| Crystal | Symmetry | System | Theory | Remark | Result | measured |
|---|---|---|---|---|---|---|
| mercury zinc sulfide HgZn2S3 | Pmm2 | Cd replacing Hg, 25% Cd doping | DFT-HSE06 | - | computed largest gap near EF 2.075 eV; computed E_LUMO − E_HOMO 2.075 eV | - |
| ordered In0.6Ga0.4P0.6Sb0.4 | Cm | - | r²SCAN+D4 | - | electron band mass 0.05 mₑ | - |
| PdCrO4 | I41md | - | DFT-HSE06 | doubtful | computed energy gap 0.70 eV | - |
| VFeMnGeN | Fmmm | - | DFT-HSE06 | doubtful | computed energy gap 0.00 eV | - |
| Nb2CuC MAX phase | - | - | DFT-r2SCAN | - | formation energy per atom -0.27 eV per atom | - |
| BaPtZn intermetallic | P6_3/mmc | Sr replacing Ba, substitution level 1/8 | DFT-PBEsol | - | substitution energy E_sub -0.08 eV | - |
| La4Zn3Ga | R-3m | (11-20) surface, 7.8 Å film | DFT-r2SCAN | doubtful: the cell's symmetry or starting geometry may have kept it from a lower structure | surface energy per unit area 0.83 J/m^2 | - |
| RhZn2Ga intermetallic | P6_3/mmc | (0001) face, slab thickness = 11.9 Å | DFT (LDA) | doubtful: it includes the strain energy of another functional's geometry | surface energy per unit area 1.66 J/m^2 | - |
| Zn3Al | P4/mmm | neutral Al vacancy, 32-atom cell, Al-rich | SOGGA | doubtful | formation energy E_f 0.45 eV | - |
| NbRuCo intermetallic | P6_3/mmc | (10-10) face, slab thickness = 14.5 Å | DFT-PBEsol | - | DOS near EF (about ±0.2 eV) 0.674 states/eV per atom; near-EF spin polarization -10.69 %; largest atomic spin magnetic moment 0.769 Bohr magnetons | - |
| calcium zinc antimonide CaZn2Sb2 | Amm2 | (1 1 0) face, slab thickness = 12.2 Å | DFT-HSE06 | doubtful: the cells may differ in a second way, such as a distortion that only some of them made, so their differences needn't come from the stated change | computed energy gap 0.94 eV | bulk CaZn2Sb2 (P-3m1): band gap 0.26 eV (polycrystal, thermal gap from the Seebeck maximum) |
| Ni3Sn4 intermetallic | R-3m | (0001) face, slab thickness = 8.7 Å | DFT-HSE06 | - | DOS near EF (about ±0.2 eV) 0.480 states/eV per atom | - |
| ordered Hg0.8Zn0.2S(1 0 0) surface | I-4m2 | slab thickness = 6.1 Å | DFT-HSE06 | - | electron affinity χ 4.18 eV | - |
| NbSn2S4Se2 | C2/m | - | r²SCAN+D3(BJ) | - | formation energy per atom -0.68 eV per atom | - |
| CrMoCN(11-20) surface | P3m1 | slab thickness = 5.6 Å | DFT-PBEsol | - | surface energy per unit area 3.11 J/m^2 | - |
| chromium phosphide CrP2 | C2/m | (1 0 0) face, slab thickness = 7.1 Å | DFT-r2SCAN | - | mean NN distance 2.307 angstrom; film thickness t from the outermost nuclear positions 5.316 angstrom; smallest interatomic separation 2.262 angstrom | - |